1. NiMoN2 [P63/mmc], u: 10.0, double counting: fixed, bands: r2scan, kelvin: 600: r2SCAN+DMFT at 600 K with U = 10 eV and a fixed double counting, paramagnetic band gap of the paramagnetic state from DMFT 0.0 eV, maximum persistent local moment μ_loc (one Cartesian component, paramagnetic DMFT) 0.59 μ_B, largest DMFT instantaneous on-site magnetic moment (z component) 1.69 μ_B
2. Ni3Pd13Te2 [#150], double counting: fixed, bands: r2scan, kelvin: 600: r2SCAN+DMFT at 600 K with a fixed double counting, paramagnetic band gap of the paramagnetic state from DMFT 0.0 eV, maximum persistent local moment μ_loc (one Cartesian component, paramagnetic DMFT) 0.67 μ_B, largest DMFT instantaneous on-site magnetic moment (z component) 1.06 μ_B
3. LaNi2Rh5B2 [#65], double counting: fixed, bands: r2scan, kelvin: 600: r2SCAN+DMFT at 600 K with a fixed double counting, paramagnetic band gap of the paramagnetic state from DMFT 0.0 eV
4. Li6Ni2CuN3 [#162]: r2SCAN+DMFT at 600 K with a fixed double counting, paramagnetic band gap of the paramagnetic state from DMFT 0.0 eV, largest DMFT instantaneous on-site magnetic moment (z component) 1.06 μ_B, maximum persistent local moment μ_loc (one Cartesian component, paramagnetic DMFT) 0.23 μ_B
5. orthorhombic LaTiO3, double counting: following, bands: pbesol, kelvin: 600: PBEsol+DMFT at 600 K, paramagnetic band gap of the paramagnetic state from DMFT 0.0 eV, maximum persistent local moment μ_loc (one Cartesian component, paramagnetic DMFT) 0.88 μ_B, largest DMFT instantaneous on-site magnetic moment (z component) 1.32 μ_B; vs measured: LaTiO3 (Pnma): band gap 0.1 eV (300 K, optical conductivity)
6. NbV2Ga [#131], double counting: fixed, bands: r2scan, kelvin: 600: r2SCAN+DMFT at 600 K with a fixed double counting, paramagnetic band gap of the paramagnetic state from DMFT 0.0 eV, correlation-induced mass enhancement calculated with DMFT 1.39, linear specific-heat coefficient γ (DMFT, per f.u.) 21.9 mJ/(mol K²), maximum persistent local moment μ_loc (one Cartesian component, paramagnetic DMFT) 0.50 μ_B, largest DMFT instantaneous on-site magnetic moment (z component) 1.92 μ_B
7. FePd2Be3 [#123], double counting: fixed, bands: r2scan, kelvin: 600: r2SCAN+DMFT at 600 K with a fixed double counting, paramagnetic band gap of the paramagnetic state from DMFT 0.0 eV, maximum persistent local moment μ_loc (one Cartesian component, paramagnetic DMFT) 1.14 μ_B, largest DMFT instantaneous on-site magnetic moment (z component) 1.88 μ_B
8. Ba3RhNb4O15 [#127], double counting: following, bands: pbesol, kelvin: 600: PBEsol+DMFT at 600 K, paramagnetic band gap of the paramagnetic state from DMFT 0.0 eV, correlation-induced mass enhancement calculated with DMFT 1.31, linear specific-heat coefficient γ (DMFT, per f.u.) 9.2 mJ/(mol K²), maximum persistent local moment μ_loc (one Cartesian component, paramagnetic DMFT) 0.26 μ_B, largest DMFT instantaneous on-site magnetic moment (z component) 1.32 μ_B
9. CoPd5Ge3 [Pmm2], double counting: fixed, bands: r2scan, kelvin: 600: r2SCAN+DMFT at 600 K with a fixed double counting, paramagnetic band gap of the paramagnetic state from DMFT 0.0 eV, maximum persistent local moment μ_loc (one Cartesian component, paramagnetic DMFT) 1.55 μ_B, largest DMFT instantaneous on-site magnetic moment (z component) 1.83 μ_B
10. LiTi2VN4 [#166], double counting: following, kelvin: 600: PBEsol+DMFT at 600 K, paramagnetic band gap of the paramagnetic state from DMFT 0.0 eV, correlation-induced mass enhancement calculated with DMFT 1.60, linear specific-heat coefficient γ (DMFT, per f.u.) 5.6 mJ/(mol K²), maximum persistent local moment μ_loc (one Cartesian component, paramagnetic DMFT) 0.50 μ_B, largest DMFT instantaneous on-site magnetic moment (z component) 1.82 μ_B
11. Zr4MnRuO [F-43m], double counting: fixed, bands: pbesol, kelvin: 600: PBEsol+DMFT at 600 K with a fixed double counting, paramagnetic band gap of the paramagnetic state from DMFT 0.0 eV, correlation-induced mass enhancement calculated with DMFT 1.71, linear specific-heat coefficient γ (DMFT, per f.u.) 16.9 mJ/(mol K²), local magnetic moment at long times in dynamical mean-field theory 1.50 μ_B, DMFT instantaneous local magnetic moment 2.61 μ_B
12. SrRh5As2 [Immm]: PBEsol+DMFT at 600 K with a fixed double counting, paramagnetic band gap of the paramagnetic state from DMFT 0.0 eV, correlation-induced mass enhancement calculated with DMFT 1.20, linear specific-heat coefficient γ (DMFT, per f.u.) 11.9 mJ/(mol K²), largest DMFT instantaneous on-site magnetic moment (z component) 1.23 μ_B, maximum persistent local moment μ_loc (one Cartesian component, paramagnetic DMFT) 0.10 μ_B
13. L12 FeNi3 [#221], double counting: fixed, bands: r2scan, kelvin: 600: r2SCAN+DMFT at 600 K with a fixed double counting, paramagnetic band gap of the paramagnetic state from DMFT 0.0 eV, maximum persistent local moment μ_loc (one Cartesian component, paramagnetic DMFT) 2.51 μ_B, largest DMFT instantaneous on-site magnetic moment (z component) 2.75 μ_B
14. Fe9Si [#166], double counting: fixed, bands: pbesol, kelvin: 600: PBEsol+DMFT at 600 K with a fixed double counting, paramagnetic band gap of the paramagnetic state from DMFT 0.0 eV, maximum persistent local moment μ_loc (one Cartesian component, paramagnetic DMFT) 2.24 μ_B, largest DMFT instantaneous on-site magnetic moment (z component) 2.56 μ_B
15. TiTa4Se2S6 [P63/mmc], double counting: fixed, bands: r2scan, kelvin: 600: r2SCAN+DMFT at 600 K with a fixed double counting, paramagnetic band gap of the paramagnetic state from DMFT 0.0 eV
16. ZrNbFe4 [F-43m], double counting: fixed, bands: pbesol, kelvin: 600: PBEsol+DMFT at 600 K with a fixed double counting, paramagnetic band gap of the paramagnetic state from DMFT 0.0 eV, correlation-induced mass enhancement calculated with DMFT 1.77, linear specific-heat coefficient γ (DMFT, per f.u.) 44.7 mJ/(mol K²), maximum persistent local moment μ_loc (one Cartesian component, paramagnetic DMFT) 0.65 μ_B, largest DMFT instantaneous on-site magnetic moment (z component) 1.92 μ_B